crystal  symmetry  system  experiment  method  result
Mg₆InAl  P4/mmm, #123  silver dopant on a magnesium site (Ag_{Mg}) (next to 2 Al, 2 In and 8 Mg), doped with 16.7% silver  -  r2SCAN  N(E) within ~0.4 eV of E_F 0.362 states/eV per atom
Ti5Ge3  Fmmm  neutral Ti vacancy (14-fold site), 32-atom cell  -  HSE06  N(E) within ~0.4 eV of E_F 0.702 states/eV per atom
YIrSn  Pnma, #62  -  -  PBEsol  N(E) within ~0.4 eV of E_F 0.534 states/eV per atom
SrCuBi  P4/nmm, #129  -  -  r2SCAN+rVV10  N(E) within ~0.4 eV of E_F 0.132 states/eV per atom
Au₈Sn₂SiGeSb₄  C2/m, #12  -  -  r2SCAN-L  N(E) within ~0.4 eV of E_F 0.417 states/eV per atom
NiBi₂O₆  P4₂/mnm, #136  -  -  SOGGA  N(E) within ~0.4 eV of E_F 0.376 states/eV per atom; spin polarization ratio near the Fermi energy 21.76 %
Nb₂Te₃  C2/m, #12  -  -  r2SCAN  N(E) within ~0.4 eV of E_F 0.535 states/eV per atom
MgLa₁₂In₃  P4/mmm, #123  hafnium dopant on a lanthanum site (Hf_{La}) (site 2 of 5), doped with 8.33% hafnium  -  r2SCAN+SOC  N(E) within ~0.4 eV of E_F 1.223 states/eV per atom
NbVNi₆  P-6m2, #187  -  -  r2SCAN  N(E) within ~0.4 eV of E_F 0.728 states/eV per atom; isotropic shear modulus μ (Hill approximation) 101.1 GPa; isotropic Young's modulus in the Voigt–Reuss–Hill (VRH) scheme 265.0 GPa; formation energy referenced to the P63/mmc phases of VNi₃ and NbNi₃ 15.00 meV per atom; ν_VRH 0.311; longitudinal wave velocity of the polycrystalline aggregate 6.404 km/s
SrMgGaGe₂  I-4m2, #119  neutral germanium monovacancy (V_{Ge}), 25-atom simulation cell  -  r2SCAN+rVV10  N(E) within ~0.4 eV of E_F 0.251 states/eV per atom
La₈Ru₃Pt₂  P-1, #2  neutral lanthanum-on-ruthenium antisite defect (La_{Ru}) (7-fold site), 26-atom simulation cell  -  vdW-DF2  N(E) within ~0.4 eV of E_F 0.961 states/eV per atom
Fe2P-type MnFeP  -  -  MnFeP (Pnma): ordered moment = 2.6 μB (for Mn)  r2SCAN  N(E) within ~0.4 eV of E_F 0.339 states/eV per atom; spin polarization ratio near the Fermi energy 2.33 %; largest on-site spin moment 3.220 μB
Y2Fe3Al  R-3m  neutral O interstitial, 24-atom cell  -  LDA  N(E) within ~0.4 eV of E_F 1.072 states/eV per atom; spin polarization ratio near the Fermi energy -30.38 %; total spin moment per cell 16.77 μB; largest on-site spin moment 1.689 μB
V₆Cr₇  R-3m, #166  zirconium dopant on a vanadium site (Zr_{V}) (15-fold site), 1 out of 24  -  PBEsol  N(E) within ~0.4 eV of E_F 1.074 states/eV per atom
La3ScO  R-3m  N substituting for O, 1 in 7  -  PBEsol  N(E) within ~0.4 eV of E_F 1.004 states/eV per atom
La₃Au₈Al₃  P-1, #2  -  -  r2SCAN+SOC  N(E) within ~0.4 eV of E_F 0.472 states/eV per atom